MACE-MPA-0 (machine-learned potential) run on magnesium manganese(III) oxide in Fddd, orthorhombic (remark: doubtful) finished: G_VRH = 52.47 GPa, Young's modulus (Voigt–Reuss–Hill average) = 139.2 GPa, ν (Hill average) = 0.326, isotropic aggregate VP = 7.083 km s⁻¹, aggregate shear-wave velocity VS = 3.597 km s⁻¹, Debye temperature derived from elastic moduli = 530.3 K
MACE-MPA-0 (machine-learned potential) run on SrAl2TiO6 in P4/mmm finished: G_VRH = 104.4 GPa, Young's modulus (Voigt–Reuss–Hill average) = 263.4 GPa, second-order elastic constant C11 = 326.1 GPa, second-order elastic constant C12 = 132.8 GPa, second-order elastic constant C13 = 96.65 GPa, second-order elastic constant C33 = 351.9 GPa
PET-OMAD-S (machine-learned potential) run on Ag5Sn2Zr in Pmm2, orthorhombic (remark: doubtful: it relaxed to a cell whose proportions differ from the given one's by over 8%) finished: G_VRH = 24.98 GPa, Young's modulus (Voigt–Reuss–Hill average) = 69.08 GPa, ν (Hill average) = 0.383, isotropic aggregate VP = 3.696 km s⁻¹, aggregate shear-wave velocity VS = 1.611 km s⁻¹, Debye temperature derived from elastic moduli = 204.0 K
PBEsol run on AlInN2 in P3m1, on the lattice of AlGaN2 finished: G_VRH = 51.72 GPa, Young's modulus (Voigt–Reuss–Hill average) = 146.9 GPa, second-order elastic constant C11 = 381.0 GPa, second-order elastic constant C12 = 260.2 GPa, second-order elastic constant C13 = 256.6 GPa
MACE-MPA-0+D3(BJ) (machine-learned potential) run on AlGa2O6Y in R3, rhombohedral finished: G_VRH = 78.02 GPa, Young's modulus (Voigt–Reuss–Hill average) = 203.2 GPa, second-order elastic constant C11 = 326.6 GPa, second-order elastic constant C12 = 160.9 GPa, second-order elastic constant C13 = 94.38 GPa, second-order elastic constant C33 = 232.6 GPa
PET-OMat-S (machine-learned potential) run on InN3Y2 in C2/m, monoclinic finished: G_VRH = 80.41 GPa, Young's modulus (Voigt–Reuss–Hill average) = 203.8 GPa, maximum zone-centre phonon frequency ω_max of the modelled cell = 539.9 cm⁻¹, relative energy vs. Immm ordering = -4.093 meV/atom, ν (Hill average) = 0.268, isotropic aggregate VP = 6.235 km s⁻¹
PBE run on Cd2Hg2S3Se in P3m1 (remark: doubtful) finished: G_VRH = 14.14 GPa, Young's modulus (Voigt–Reuss–Hill average) = 38.66 GPa, second-order elastic constant C11 = 68.81 GPa, second-order elastic constant C12 = 43.72 GPa, second-order elastic constant C13 = 32.99 GPa, second-order elastic constant C33 = 79.66 GPa
PBEsol run on Mg3S2Se in P3m1, trigonal, at 3 gigapascals finished: G_VRH = 14.95 GPa, Young's modulus (Voigt–Reuss–Hill average) = 41.71 GPa, second-order elastic constant C11 = 93.29 GPa, second-order elastic constant C12 = 55.92 GPa, second-order elastic constant C13 = 50.08 GPa
PET-OMAD-S+D3(BJ) (machine-learned potential) run on RbLiS in P63/mmc finished: G_VRH = 19.64 GPa, Young's modulus (Voigt–Reuss–Hill average) = 48.45 GPa, second-order elastic constant C11 = 56.11 GPa, second-order elastic constant C12 = 21.41 GPa, second-order elastic constant C13 = 16.63 GPa, second-order elastic constant C33 = 51.84 GPa
r2SCAN run on cadmoselite (cadmium(II) selenide) finished: G_VRH = 14.94 GPa, Young's modulus (Voigt–Reuss–Hill average) = 40.88 GPa, second-order elastic constant C11 = 72.63 GPa, second-order elastic constant C12 = 44.34 GPa, second-order elastic constant C13 = 37.41 GPa; vs measured: shear modulus 15 GPa (polycrystal, 298 K), Young's modulus 50 GPa, C11 74 GPa (single crystal, 298 K), C12 46.09 GPa (wurtzite, single crystal, 298 K, adiabatic), C13 39.26 GPa (single crystal, 298 K)
PET-MAD-S 1.6 (machine-learned potential) run on tantalum monophosphide in I4_1md, tetragonal finished: G_VRH = 98.13 GPa, Young's modulus (Voigt–Reuss–Hill average) = 246.5 GPa, second-order elastic constant C11 = 298.7 GPa, second-order elastic constant C12 = 128.4 GPa, second-order elastic constant C13 = 109.3 GPa, second-order elastic constant C33 = 237.4 GPa
PET-MAD-S 1.6 (machine-learned potential) run on Rh in Fm-3m finished: G_VRH = 147.4 GPa, Young's modulus (Voigt–Reuss–Hill average) = 366.6 GPa, second-order elastic constant C11 = 388.3 GPa, second-order elastic constant C12 = 163.3 GPa, second-order elastic constant C44 = 176.7 GPa, ν (Hill average) = 0.244; vs measured: shear modulus 149.9 GPa, Young's modulus 378.93 GPa (polycrystal, 298 K), C11 413 GPa (fcc, 300 K), C12 193.5 GPa (single crystal, 300 K), C44 184 GPa (single crystal), Poisson's ratio 0.27